crystal & space group & system & theory & remark & result & measured \\
\hline
delafossite CuGaO$_{2}$ & R-3m & -0.75% uniaxial strain along [11-20] & HSE06 & - & m$_{e}$* 0.46 m_0 & - \\
higher manganese silicide Mn$_{4}$Si$_{7}$ & - & - & PBEsol & doubtful & m$_{e}$* 5.16 m_0 & - \\
tetragonal UNiP$_{2}$ & P4/nmm & +1% biaxial strain in the (001) plane & PBEsol & - & magnetization M 0.26 Bohr magnetons per atom & - \\
NbS & P-6m2 & +1.5% biaxial strain in the (0001) plane & r2SCAN & - & N(E) within ~0.2 eV of E$_{F}$ 0.629 states/eV per atom; mean magnitude of the group velocity on the Fermi surface 5.500 10⁵ m/s; strain energy 7.224 meV per atom; mean in-plane normal stress in the tension-positive convention 4.682 GPa & - \\
β-SnS & Cmcm & +3% biaxial strain in the (001) plane & HSE06 & - & computed electronic band gap 0.75 eV & unstrained SnS (orthorhombic, Pnma): band gap 1.08 eV \\
monoclinic In$_{3}$PAs$_{2}$ & Pm & Pm order with 44% unlike pairs & HISS & doubtful: the k-mesh, or the interpolation on it, may be too coarse & computed electronic band gap 1.02 eV & In3PAs2 (alloy, F-43m): band gap 0.7 eV (0 K, transmission edge and photoluminescence) \\
hexagonal Mo$_{2}$Co$_{3}$Ni$_{3}$ & P-6m2 & - & RPA@r2SCAN & - & enthalpy of formation 0.02 eV atom⁻¹ & - \\
tetragonal Mn$_{4}$CrSi$_{3}$ & I4/mcm & - & SevenNet-0 (machine-learned potential) & - & volume 11.8 Å^3/atom & - \\
monoclinic Ru$_{4}$Rh$_{2}$NiAl$_{7}$ & C2/m & - & PBEsol & without LO-TO splitting & top zone-centre optical mode 377 1/cm & - \\
monoclinic Sr$_{4}$BiBr$_{5}$ & C2/m & - & r2SCAN & - & bulk modulus B$_{0}$ 15 GPa & - \\
orthorhombic HfSi$_{3}$C$_{4}$ & Amm2 & - & r2SCAN & - & Hill shear modulus 101.4 GPa; VRH Young's modulus 259.3 GPa; Poisson's ratio (Voigt–Reuss–Hill average) 0.278; longitudinal wave velocity of the polycrystalline aggregate 7.743 km/s; polycrystalline transverse sound velocity 4.293 km/s & - \\
tetragonal SrLuFe$_{2}$O$_{5}$ & P4/mmm & - & WC & doubtful: it includes the strain energy of another functional's geometry & enthalpy of formation -2.20 eV atom⁻¹ & - \\
Sr2Pt4AgBi3 & P-4m2 & - & PET-MAD-S 1.6 (machine-learned potential) & doubtful: it relaxed to a cell whose proportions differ from the given one's by over 8%; without LO-TO splitting & top zone-centre optical mode 155 1/cm & - \\
orthorhombic RuNi$_{3}$Cu$_{4}$ & Cmm2 & - & HISS & doubtful & volume 12.4 Å^3/atom & - \\
21H-SiC & - & +2% biaxial strain in the (0001) plane & Vashishta (force field) & - & volume 10.6 Å^3/atom & unstrained SiC (R3m): volume 10.35 Å³/atom (diffraction) \\
cubic Sn$_{4}$As$_{3}$P & Pm-3m & - & HSE06 & - & computed electronic band gap 0.00 eV & - \\
monoclinic Pd$_{7}$Sn$_{3}$ & C2/m & - & r2SCAN & - & minimum first-shell coordination distance d$_{min}$ of Sn 2.686 angstrom; largest Sn–ligand distance in the first coordination shell 3.389 angstrom & - \\
tetragonal TaPd$_{2}$In & P4/mmm & - & vdW-DF-cx & - & N(E) within ~0.2 eV of E$_{F}$ 0.739 states/eV per atom; mean magnitude of the group velocity on the Fermi surface 3.694 10⁵ m/s & - \\
hexagonal Au$_{3}$Ge & P6$_{3}$/mmc & - & PBEsol & - & enthalpy of formation 0.05 eV atom⁻¹ & - \\
cubic BeHg$_{3}$S$_{4}$ & P-43m & - & HISS & - & volume 22.1 Å^3/atom & - \\
SrLaVO4 & I4mm & - & OFR2 & - & computed electronic band gap 0.00 eV & - \\
monoclinic Bi$_{2}$Se$_{5}$ & C2/m & - & HSE06+D3(BJ) & - & computed electronic band gap 0.98 eV & - \\
tetragonal MgCdHg$_{2}$Se$_{4}$ & P4mm & on the lattice of MgCdHg2S4 & BEEF-vdW & - & N(E) within ~0.2 eV of E$_{F}$ 0.372 states/eV per atom & - \\
tetragonal HfTi$_{3}$O$_{8}$ & P422 & - & HSE06+BSE & - & E$_{b}$ (lowest direct exciton) 0.462 eV; energy of the first bright exciton 3.418 eV; optical absorption threshold at 10 per micron 3.316 eV; R(589 nm) 19.50 %; 589 nm refractive index 2.582 & - \\